PBEsol gives strontium monoxide in P42/mnm (remark: doubtful: two programs disagree under PBEsol) a volume of 22.3 Å^3/atom. Experiment gives SrO (Fm-3m) a volume of 14.99 Å³/atom (diffraction).
PBEsol predicts that LuScS3 in Pnma has a me* of 0.91 m0.
HISS gives a (100)-oriented surface of CuIr2O6 in P42/mnm (d_slab = 6.7 Å) a DOS within ~0.2 eV of EF of 0.102 states/eV per atom.
PBEsol predicts that the neutral V_Mn defect in Pt2MnSc in P4/mmm (32-atom simulation cell, with respect to the elemental phases) has an E_form of 0.95 eV.
LDA gives Pd3NiSb8 in R-3 (remark: doubtful: it includes the strain energy of another functional's geometry) an enthalpy of formation of -0.33 eV per atom.
HSE06 predicts that the P_Se defect (site 4 of 4) in Sn3Zn3Cu6S8Se4 in Cm (x_P = 12.5%) has a calculated max. energy gap near EF of 0.800 eV and a calculated energy gap between occupied and unoccupied states of 0.000 eV.
PBEsol gives the Sb_S defect in diindium trisulfide in R-3c (site fraction 1/24) a ΔE_sub of 2.56 eV.
PBEsol gives the neutral V_H defect (site 3 of 4) in ZnN2H4Te in P21 (32-site supercell) (remark: doubtful: differences from other cells or methods may come from unequal k-meshes, smearings or other settings) a maximum local spin moment of 0.235 μB.
HSE06 predicts that the B_Si defect (site 7 of 7) in elemental silicon in P2221 (site fraction 1/36) has a calculated max. energy gap near EF of 1.159 eV and a calculated energy gap between occupied and unoccupied states of 0.000 eV. In the lab, undoped Si (phase not stated) shows a band gap of 1.12 eV (298 K, indirect, bulk).
r²SCAN gives Mg2Sr2SiGe in P4mm a DOS within ~0.4 eV of EF of 0.081 states/eV per atom.
r²SCAN predicts that Cu2LaP2 in I4/mmm has a volume of 17.1 Å^3/atom.
HSE06 predicts that a (100)-oriented surface of Sn2NiMg in Cmmm (d_slab = 9.2 Å) (remark: doubtful: it includes the strain energy of another functional's geometry) has a surface energy of 0.83 J/m².
AM05 predicts that WC-type niobium(III) nitride has a DOS within ~0.4 eV of EF of 0.163 states/eV per atom.
vdW-DF3-opt2 predicts that a (101)-oriented surface of Ni2Zr2Sc in P4/mbm (d_slab = 10.4 Å) has an electron work function of 3.75 eV.
sX-LDA predicts that a neutral H interstitial in K3NiO2 in P41212 (24-atom cell) has a calculated energy gap between occupied and unoccupied states of 1.297 eV, a net spin magnetisation per cell of 5 μB and a maximum local spin moment of 1.684 μB.
r2SCAN+SOC gives Cd substituting for W in delta-WN in P-6m2 (1 in 18) a DOS within ~0.4 eV of EF of 0.382 states/eV per atom.
PBEsol gives a neutral Sr vacancy in Sr2AgBi in Fm-3m (32-atom cell) a calculated energy gap between occupied and unoccupied states of 0.000 eV.
r²SCAN predicts that Ag4Au3 in Immm has a unit-cell parameter a of 2.910 Å, a b-axis lattice constant of 4.114 Å, a lattice constant c of 20.31 Å, a mass per unit volume of 13.97 g/cc, a mean nearest-neighbour (NN) spacing of 2.895 Å and a shortest interatomic contact of 2.888 Å.
HSE06 predicts that the neutral V_N defect (site 4 of 4) in NbTi5C2N4 in P3m1 (48-atom simulation cell, with respect to the elemental phases) (remark: doubtful: it includes the strain energy of another functional's geometry) has an E_form of 2.45 eV.
PBEsol predicts that InCuAg2Se4 in I-42m has an enthalpy of formation of -0.15 eV per atom.
vdW-DF-cx predicts that the Cd_Li defect (3-fold site) in anticotunnite dilithium oxide (site fraction 1/32) has a net spin magnetisation per cell of 0.999 μB and a maximum local spin moment of 0.247 μB.
HSEsol predicts that Hf2Ge in I4/mcm has a DOS within ~0.4 eV of EF of 0.274 states/eV per atom.
rVV10 gives the Zn_Mo defect in molybdic anhydride-II in P21/m (x_Zn = 12.5%) (remark: doubtful: the cell isn't fully relaxed) a net spin magnetisation per cell of 3.126 μB and a maximum local spin moment of 1.420 μB.
HSE06 predicts that Co4NiCu2 in C2/m (remark: doubtful) has an enthalpy of formation of -0.09 eV per atom.